SG4 predicts that dipotassium ditelluride (space group Pbam, #55) has a volume of 34.2 Å³ per atom. Experimentally, KTe (P63/mmc) has a volume of 42.70 Å³/atom (diffraction).

HISS+SOC predicts that In3Ga2AsSb4 (space group R3m) (-0.75% uniaxial strain along [0001]) has a volume of 30.4 Å³ per atom.